crystal, space group, case, functional, remark, result, measured
CaCu5-type LaCu5, "P6/mmm, No. 191", -, PET-OMat-S (machine-learned potential), -, volume 15.9 Å3/atom, -
ordered Ti0.5Hf0.5O2, "Cmmm, No. 65", biaxially strained by -0.8% in the (001) plane, DFT (LDA), -, CBM effective mass 0.92 mₑ, -
Ti2NbCo8Cu, "Pmm2, No. 25", -, MACE-MPA-0 (machine-learned potential), -, E_f -0.17 eV per atom, -
B5AlSb6, "P3m1, No. 156", -, WC, -, density of states within about 0.4 eV of the Fermi energy 0.112 states/eV per atom, -
Pb2ZrTiO6, "I4/m, No. 87", -, MACE-MPA-0 (machine-learned potential), -, lowest optical-branch frequency at the BZ center (negative for an imaginary mode) -93.73 cm⁻¹, -
GaB2As3, "Imm2, No. 44", "+1% (001) biaxial strain, out-of-plane dimension fixed", HSE06@PBE, -, calculated VBM–CBM gap 1.20 eV, -
B2 AlRu, -, -, SCAN, -, density of states within about 0.2 eV of the Fermi energy 0.719 states/eV per atom; average electron speed at the Fermi level 6.099 10⁵ m/s, -
CdZnS2, Cm, -0.5% uniaxial strain along [001], DFT-PBEsol, -, longest S bond length in the first coordination shell 2.513 Å; avg. transverse strain εT 0.174 %, -
MoCrS4, "P-6m2, No. 187", -, SevenNet-0+D3(BJ) (machine-learned potential), -, bulk modulus K 82 GPa, -
ordered Sn0.5Si0.5O2, "Cc, No. 9", -, DFT-PBE, -, ΘD (elastic) 246.8 K, -
AlH2F, "P4/mmm, No. 123", fixed GaH2F cell, DFT (r2SCAN), -, average nearest-neighbor distance 1.758 Å; average distance from the Al site to its 4 nearest neighbors 1.692 Å, -
ordered GaP0.375As0.625, "P2, No. 3", -0.75% axial strain in the [100] direction, HSE06@PBE, -, calculated VBM–CBM gap 1.76 eV, -
GeSiO4, Cmmm, -, hybrid DFT (HSE06), -, "calculated direct gap Eg,dir 5.092 eV", -
Gd2YO2, "I4/mmm, No. 139", -, DFT-PBE, -, total magnetic moment per atom 2.88 Bohr magnetons per atom, -
Ga3AlAsSb3, R3m, -, DFT-PBEsol, -, shear modulus (VRH average) 33.01 GPa; E_VRH 82.83 GPa; c11 106.0 GPa; c12 34.52 GPa; c13 28.21 GPa; c33 112.7 GPa, -
Sc2AlInN4, "Pmmm, No. 47", -, PET-OMat-S (machine-learned potential), -, energy relative to the Pmm2 ordering -7.551 meV/atom, -
CoZn, P-6m2, -, DFT-PBEsol, -, density of states within about 0.2 eV of the Fermi energy 1.141 states/eV per atom; average electron speed at the Fermi level 2.574 10⁵ m/s; degree of spin polarisation around EF -60.82 %; maximum site-projected spin moment 1.298 μB, -
AlB3N2P2, "R3m, No. 160", -, LAK, doubtful, CBM effective mass 0.34 mₑ, -
CaZnAsI, "Pmm2, No. 25", -, PET-MAD-S 1.6 (machine-learned potential), -, E_f -0.89 eV per atom, -
RuNiGe2, "P21, No. 4", -, DFT-PBE, -, cell parameter a 4.756 Å; unit cell dimension b 4.831 Å; unit-cell edge length c 4.812 Å; mass density 9.162 g/cc; average nearest-neighbor distance 2.448 Å; β (conventional cell) 90.13 °, -
ordered Mg0.875Zn0.125Se, "Cmmm, No. 65", -, DFT-PBEsol, -, CBM effective mass 0.26 mₑ, -
TaNbP2, Imm2, +1% biaxial strain in the (001) plane, rev-vdW-DF2, -, volume 16.1 Å3/atom, -
InTe, "Immm, No. 71", -, PET-OMAD-S (machine-learned potential), -, bulk modulus K 47 GPa, InTe (I4/mcm): bulk modulus 28.7 GPa (high-pressure diffraction)
Ag3Cu3Sb2, Pmm2, -, DFT (LDA), -, volume 16.3 Å3/atom, -
anatase HfO2, I41/amd, -, DFT-PBEsol, -, εs 12.8, HfO2 (phase not stated): static permittivity 25 (bulk value)
alpha-quartz GeO2, P3221, -, revPBE, -, calculated VBM–CBM gap 3.31 eV, "band gap 6.6 eV (hexagonal, quartz type)"
cubic SrTiO3, "Pm-3m, No. 221", biaxially strained by -0.8% in the (001) plane, DFT-PBE, -, volume 12.1 Å3/atom, unstrained SrTiO3 (Pm-3m): volume 11.91 Å³/atom (diffraction)
stannite-type Cu2ZnSnSe4, -, biaxially strained by +3% in the (001) plane, DFT-PBEsol, -, strain energy 7.373 meV/atom; average in-plane stress (tensile positive) 1.666 GPa, -
wurtzite AlAs, P63mc, -3.6% uniaxial strain along [11-20], DFT-PBEsol, -, εs 11.5, "unstrained AlAs (F-43m): static permittivity 10.06 (300 K, derived from the measured refractive index)"
H3GaO3, "P21/c, No. 14", fixed H3AlO3 cell, PBE+D3(BJ), -, average nearest-neighbor distance 1.129 Å; average distance from the Ga site to its 6 nearest neighbors 1.979 Å, -
Ta2CSi, Pmmn, -, DFT (LDA), -, density of states within about 0.2 eV of the Fermi energy 0.523 states/eV per atom, -
Ga3Al2As3Sb2, I-4m2, at 6 GPa, DFT-PBE, -, volume change -8.477 %, -